DFT results

Q: What does HSE06 hybrid DFT give for K2Pd(CN)4 [P2_1/c]?
A: The average volume per atom is 21.3 Å³ per atom.
As measured, it has a volume of 20.44 Å³/atom (diffraction).

Q: What does r2SCAN+rVV10 give for Cs3PdF5 [Cmcm]?
A: The average volume per atom is 23.5 Å³ per atom.